a learned potential, on slabs that it relaxed and DFT didn't predicts that TiMoN2 in Pnma has an area-weighted surface energy of the Wulff shape (MLIP-relaxed slabs, no DFT relaxation) of 2.365 J m-2, an area fraction of the dominant facet family in the Wulff shape (MLIP-relaxed slabs, no DFT relaxation) of 29 %, a Wulff shape flatness (MLIP-relaxed slabs, no DFT relaxation) of 1.09, an equilibrium crystal shape (ECS) elongation from MLFF-relaxed slabs without DFT relaxation of 1.03 and a sphericity of the equilibrium crystal shape from slabs relaxed with a machine-learning potential rather than DFT of 0.96.
DFT (r2SCAN) predicts that the neutral O vacancy in monoclinic RuLaCa<sub>2</sub>O<sub>6</sub> in Pc has a ΔM<sub>tot</sub> per vacancy of 1.99 Bohr magnetons.
DFT (PBEsol) gives hexagonal Ti<sub>3</sub>ZnN<sub>2</sub> in P6<sub>3</sub>/mmc a bulk modulus of 177 GPa.
DFT (r2SCAN) predicts that the (103) surface of BaAuZn2Ge in I4mm has a r²SCAN adsorption energy E<sub>ads</sub> of molecularly adsorbed NH<sub>3</sub> of -0.62 eV.
r²SCAN+rVV10 gives La4In2O in I4/mmm a bulk modulus of 58 GPa.
DFT (r2SCAN) predicts that orthorhombic Al<sub>2</sub>Mg<sub>5</sub> in Ibam has an atomic volume of 21.2 Å³/atom.
DFT (r2SCAN) gives HgAl2S4 in I-4 a crystallographic density D<sub>x</sub> of 3.99 g/cm³, an energy above the convex hull of competing phases of -31 meV per atom and a cohesive energy E<sub>c</sub> of 3.77 eV/atom. In experiments on it, the density is 4.08 g/cm³ (tetragonal, chalcopyrite type).
DFT (r2SCAN) predicts that matlockite-type BaIF in P4/nmm has an atomic volume of 29.4 Å³/atom. Measurements on it find a volume of 28.74 Å³/atom (diffraction).
hybrid DFT (HSE06) gives La3NbO7 in Cmcm a net magnetization of 0.00 μ_B/atom.
DFT (r2SCAN) gives a dilute Tc solute in YHf2N3 in P-3m1 an E<sub>sol</sub>(Tc) of 2.01 eV, a solution energy of Tc at the solubility limit of 2.14 eV and a volume change per Tc solute atom of -3.1 Å³.
HSE06 with spin-orbit coupling gives tetragonal PbSe<sub>2</sub> in I4/mcm a k-space distance between the Weyl points nearest E<sub>F</sub> (HSE06) of 0.00 Å⁻¹ and a log₁₀(n<sub>e</sub>/cm⁻³) at room temperature from HSE06 of 18.4.
DFT (r2SCAN) gives monoclinic Bi<sub>2</sub>GaBa in C2/c an atomic volume of 33.5 Å³/atom.
r²SCAN+rVV10 predicts that monoclinic In<sub>15</sub>WSb<sub>8</sub>P<sub>8</sub> in C2 has a bulk modulus of 58 GPa.
DFT (r2SCAN) gives trigonal Nb<sub>2</sub>TiC<sub>3</sub> in P-3m1 an atomic volume of 10.9 Å³/atom.
hybrid DFT (HSE06) gives tetragonal RuBa<sub>3</sub>O<sub>7</sub> in P4/mbm a calculated electronic band gap of 0.38 eV.
r²SCAN+rVV10 gives monoclinic FeSc<sub>2</sub>Si<sub>2</sub> in C2/m a crystallographic density D<sub>x</sub> of 4.10 g/cm³, an energy above the convex hull of competing phases of -6 meV per atom, a cohesive energy E<sub>c</sub> of 5.33 eV/atom and a density of states at the Fermi level of 0.39 per eV per atom.
DFT (r2SCAN) predicts that the orthorhombic Al<sub>5</sub>Ni<sub>2</sub>Ba (103) surface in Immm (non-spin-polarized) has a surface formation energy of 1.20 J m-2.
hybrid DFT (HSE06) gives triclinic Al<sub>7</sub>GaGe<sub>8</sub>O<sub>28</sub> in P1 a calculated electronic band gap of 5.48 eV.
HSE06+D3 gives CsBrF in I4/mmm a calculated minimum direct band gap of 4.12 eV, a calculated fundamental gap including spin–orbit effects of 3.93 eV, a crystallographic density D<sub>x</sub> of 4.32 g/cm³ and an energy above the convex hull of competing phases of -7 meV per atom.
optB88-vdW gives monoclinic TiMnSe<sub>4</sub> in P2/m a site magnetic moment (max.) of 2.72 Bohr magnetons, a volume magnetization μ<sub>0M</sub> of 0.00 T, a modulus of the electron spin polarization P(E<sub>F</sub>) of 0.00 % and an energy gain of the FM state over the most stable alternative spin configuration of -19 meV per magnetic atom.
r²SCAN+rVV10 gives the neutral Ga vacancy in orthorhombic Ga<sub>2</sub>BaSe<sub>4</sub> in Cccm a ΔM<sub>tot</sub> per vacancy of 1 Bohr magnetons.
DFT (r2SCAN) gives orthorhombic MnV<sub>72</sub>Ge<sub>23</sub>N<sub>24</sub> in Fmm2 an atomic volume of 11.8 Å³/atom.
RPBE predicts that the tetragonal CoLaB (001) surface in P4/nmm has a DFT (RPBE) adsorption energy for H* of -0.59 eV.
DFT (r2SCAN) gives body-centered cubic Ti (non-spin-polarized) a calculated electronic band gap of 0.00 eV. Measurements on Ti (β (bcc), Im-3m) find a band gap of 0 eV (metallic, no gap).